| formula | space group | case | experimental value | theory | remark | volume [Å³/atom] |
|---|---|---|---|---|---|---|
| AcOH | R-3m | - | - | r2SCAN+D3(BJ) | - | 17.2 |
| In$_5$AsSb$_4$ | I-4m2, no. 119 | - | - | PET-MAD-S 1.6 (machine-learned potential) | - | 33.6 |
| Sb$_2$O$_5$ (antimony(V) oxide) | C2/c, no. 15 | - | volume 11.37 Å³/atom (diffraction) | HSE | - | 11.5 |
| Sc4P3Se | Pm-3m | - | - | TPSS | - | 19.1 |
| InBN$_2$ | P-4m2, no. 115 | +1.5% uniaxial strain along [001] | - | SevenNet-l3i5+D3(BJ) (machine-learned potential) | - | 10.2 |
| Ge$_2$C | I-4m2, no. 119 | - | - | GGA-PBEsol | - | 15.0 |
| TlAlSSe | Pm, no. 6 | - | - | HSE06+D3(BJ) | - | 25.1 |
| intermetallic Ti$_4$CuAg | P4/mmm, no. 123 | - | - | MACE-MPA-0 (machine-learned potential) | - | 16.3 |
| intermetallic Ta$_5$Rh | C2/m, no. 12 | - | - | r2SCAN+rVV10 | - | 17.0 |
| Nb4Pd | Fmmm | - | - | r²SCAN | - | 17.3 |
| Ba$_2$SrCaTa$_2$O$_9$ | P-3m1, no. 164 | - | - | OFR2 | - | 14.3 |
| Zn$_6$S$_2$TeSe$_3$ | P1, no. 1 | +0.75% uniaxial strain along [001] | - | Stillinger-Weber (force field) | - | 22.9 |
| Hg$_2$Mg$_2$S$_3$Se | Pmm2, no. 25 | - | - | HISS+SOC | - | 24.6 |
| scandium tin telluride (ScSnTe) | P4/nmm, no. 129 | -1% biaxial strain in the (001) plane | - | DFT-LDA | - | 23.0 |
| Ti3Se | R-3c | - | - | HSE | - | 18.3 |
| RbPbIrH6 | F-43m | - | - | LC-ωPBE | - | 13.4 |
| intermetallic HfAuIn | P4/nmm, no. 129 | - | - | TM | - | 20.5 |
| Li$_2$GeSe$_2$Te | Imm2, no. 44 | - | - | GGA-PBEsol | - | 25.2 |
| Sn2Pb2S3Se | Cm | - | - | AM05 | - | 25.4 |
| magnesium silver telluride (MgAgTe$_2$) | Amm2, no. 38 | - | - | HSE | doubtful: it relaxed to a cell whose proportions differ from the given one's by over 8% | 27.4 |
| Hf$_3$MoZr$_2$C$_2$N$_4$ | Amm2, no. 38 | - | - | GGA-PBEsol | - | 11.6 |
| Cs3TaS4 | I-43m | - | Cs3TaS4 (Pnma): volume 35.46 Å³/atom (153 K, diffraction) | r²SCAN | - | 37.7 |
| LiRhSSe | R3m, no. 160 | - | - | DFT-LDA | - | 17.0 |
| calcium indium selenide (CaIn$_2$Se$_4$) | Fd-3m, no. 227 | - | - | GGA-PBEsol | - | 28.0 |
| intermetallic Y$_2$NiZn | P4/mmm, no. 123 | - | - | MACE-MPA-0 (machine-learned potential) | - | 21.1 |
| MgBe2Se3 | Cc | - | - | GGA-PBEsol | - | 19.6 |
| calcium aluminum fluoride (CaAlF$_6$) | Fm-3m, no. 225 | -0.75% uniaxial strain along [111] | - | vdW-DF-cx | - | 16.9 |
| hafnium zirconium tin sulfide (HfZrSnS$_6$) | R3, no. 146 | at 1 GPa | - | rVV10 | - | 22.7 |
| intermetallic CdRh$_2$Sn | Fm-3m, no. 225 | - | - | r²SCAN | - | 16.3 |
| Hg2Zn3SSe4 | R3m | +1.2% biaxial strain in the (11-20) plane | - | vdW-DF-C09 | - | 24.4 |
| TaAu2 | P63/mmc | - | - | HISS+SOC | - | 17.3 |
| In$_2$Ga$_3$As$_2$Sb$_3$ | R3m, no. 160 | - | - | GGA-PBEsol | - | 28.5 |